| formula | symmetry | measured | method | incompressibility [GPa] |
|---|---|---|---|---|
| YBO3 | Pm-3m | YBO3 (monoclinic pseudo-vaterite, C2/c): bulk modulus 164 GPa (high-pressure powder XRD) | MACE-MPA-0 (machine-learned potential) | 235 |
| LuGa3O6 | Cm | - | SevenNet-0 (machine-learned potential) | 140 |